{"formula": "TeO3", "sg": "P6322", "xc": "r2SCAN+rVV10", "average volume per atom [Å^3/atom]": 10.8, "experimental value": "TeO3 (R-3c): volume 11.27 Å³/atom (diffraction)"}
{"formula": "CsKSrWO5", "sg": "P4/nmm", "xc": "r2SCAN", "volumetric mass density [g/cm3]": 5.52, "E_hull (compound itself excluded from the hull) [meV per atom]": 56, "cohesive energy Ec [eV per atom]": 5.29}
{"formula": "pentlandite-type Co₈FeS₈", "xc": "r2SCAN", "remark": "the magnetic order is undecided", "magnetization M [μ_B/atom]": 0.06}
{"formula": "tetragonal Ni₅Pd₆S₂", "sg": "I4̄m2", "xc": "r2SCAN", "E_form [eV per atom]": -0.11}
{"formula": "RbMo3O8", "sg": "P-3m1", "xc": "HSE06", "largest local moment [μB]": 1.53, "net magnetization [T]": 0.00, "magnetic energy difference ΔE = E_other − EFM (lowest-energy other order) [meV per magnetic atom]": -31}
{"formula": "RbAgHfF6", "sg": "Cc", "xc": "r2SCAN", "volumetric mass density [g/cm3]": 6.27, "E_hull (compound itself excluded from the hull) [meV per atom]": 16, "cohesive energy Ec [eV per atom]": 4.94}
{"formula": "Sr5Mn3O8", "sg": "F222", "xc": "r2SCAN+U", "volumetric mass density [g/cm3]": 5.13}
{"formula": "cubic Ca₃AsN", "xc": "PBEsol", "magnetization M [μ_B/atom]": 0.00}